{"formula": "CsCuZrS3", "sg": "Cmcm, no. 63", "xc": "DFT-PBEsol", "formation energy [eV/atom]": -1.3}
{"formula": "Pb5(PO4)3Cl", "sg": "P63/m", "xc": "r²SCAN0", "lattice constant a [Å]": 10.011, "lattice constant c [Å]": 7.293, "experimental value": "a = 9.97, c = 7.32 Å (apatite)"}
{"formula": "rocksalt CaO", "sg": "Fm-3m, no. 225", "xc": "PET-OMat (a learned potential that was trained on PBE), at its own relaxed structure and not DFT's", "formation energy [eV/atom]": -3.0, "experimental value": "formation enthalpy -635.1 kJ/mol (cubic, 298 K)"}
{"formula": "delta-Y2S3", "xc": "vdW-DF2", "formation energy [eV/atom]": -2.3, "experimental value": "formation enthalpy -1180 kJ/mol (298 K)"}
{"formula": "monoclinic Ga2S3", "sg": "Cc, no. 9", "xc": "SCAN", "formation energy [eV/atom]": -0.8, "experimental value": "formation enthalpy -516.3 kJ/mol (298 K)"}
{"formula": "sphalerite ZnTe", "xc": "DFT (LDA)", "volume [Å³/atom]": 27, "experimental value": "volume 28.22 Å³/atom (diffraction)"}
{"formula": "Nb3Au", "sg": "Pm-3n, no. 223", "xc": "MS2", "longitudinal speed of sound [km/s]": 5.09, "transverse speed of sound [km/s]": 2.49, "Debye temperature [K]": 313, "experimental value": "Debye temperature 280 K (A15, calorimetric)"}
{"formula": "LaPO4", "sg": "P21/c", "case": "on the r2SCAN structure", "xc": "r²SCAN0", "calculated band gap [eV]": 8.7, "experimental value": "optical gap 8.0 eV (host exciton creation energy near 10 K)"}
{"formula": "RbCu2VS4", "sg": "Ama2", "xc": "vdW-DF2", "calculated least direct gap [eV]": 1.11, "experimental value": "band gap 1.45 eV (optical measurement)"}
{"formula": "NaInSe2", "sg": "R-3m, no. 166", "xc": "r²SCANh", "volume [Å³/atom]": 24, "experimental value": "volume 23.79 Å³/atom (diffraction)"}
{"formula": "rutile MgF2", "xc": "r²SCAN+rVV10", "highest phonon at Γ with LO-TO splitting [cm⁻¹]": 632}
{"formula": "zircon-type HoVO4", "xc": "HSE06+D3", "elastic constant C33 [GPa]": 348, "elastic constant C44 [GPa]": 52.3, "elastic constant C66 [GPa]": 18.9, "experimental value": "C33 310.5 GPa, C44 48.5 GPa, C66 16.07 GPa"}
{"formula": "Li3NiCoMnO6", "sg": "C2", "xc": "BEEF-vdW", "remark": "without LO-TO splitting", "highest zone-center phonon [cm-1]": 561}
{"formula": "BaDy2CuO5", "sg": "Pnma", "xc": "DFT-PBEsol", "remark": "of the electrons alone, at long wavelengths", "refractive index": 2.68, "birefringence": 0.653}
{"formula": "rocksalt NiO", "xc": "vdW-DF3-opt2", "volume [Å³/atom]": 9, "experimental value": "volume 9.12 Å³/atom (diffraction)"}
{"formula": "TbInO3", "sg": "P63cm", "xc": "DFT-PBE", "volume [Å³/atom]": 15, "experimental value": "volume 14.14 Å³/atom (273 K, diffraction)"}